First-principles data

With HISS, we obtain for cubic TaCo2 in Fd-3m (at 6 GPa) a density of states within about 0.2 eV of the Fermi level of 0.612 states/eV per atom, a spin polarisation near the Fermi level of 10.79 % and a largest spin moment on one atom of 1.629 μB. With OFR2, we obtain for tetragonal AsOF in P41212 a computed band gap of 2.26 eV. With PBEsol+D3(BJ), we obtain for trigonal ordered In0.375Ga0.625Se0.625S0.375 in P3m1 (remark: doubtful: it includes the strain energy of another functional's geometry) a formation energy of -0.54 eV per atom. Calculations on rhombohedral Ru7Co in R-3m with PBEsol+SOC yield a computed band gap of 0.00 eV. With r²SCAN, we obtain for hexagonal scandium monophosphide in P63/mmc a formation energy of -1.58 eV per atom. In the lab, ScP (Fm-3m) shows a formation enthalpy of -343 kJ/mol (298 K, Knudsen effusion at 1767-2209 K). With PBEsol, we obtain for orthorhombic ordered SrSe0.25Te0.75 in Cmmm (-2.4% uniaxial strain parallel to [100]) a volume of 34.1 Å³ per atom. Calculations on Y2Pd5Si2 in P4/mmm with PBEsol yield a lowest optical phonon at the zone centre (negative if imaginary) of 89.77 cm⁻¹. With r²SCAN, we obtain for orthorhombic BaMgCdGa2 in F222 (using the BaMgZnGa2 cell parameters) a density of states within about 0.4 eV of the Fermi level of 0.411 states/eV per atom. With r²SCAN, we obtain for orthorhombic Li2ZnGeS2Se2 in Fmm2 a density of 3.648 g/cm³, a mean distance to the nearest neighbour of 2.328 Å, a lattice constant a of 7.574 Å, a lattice constant b of 7.751 Å, a lattice constant c of 11.60 Å and a mean distance from the Li site to its 4 nearest neighbours of 2.449 Å. Calculations on orthorhombic MnFe3 in Pmmn with r²SCAN yield a net magnetic moment of 2.71 μB per atom. Calculations on hexagonal Mg3PN3 in P63/mmc (at 1.5 GPa) with SCAN yield a volume of 12.7 Å³ per atom. Calculations on Rb2NiF5 in P4/mmm (spins alternating (110) planes) with r²SCAN yield a largest spin moment on one atom of 0.934 μB and an energy relative to the ferromagnetic start of -0.12 meV per Ni atom.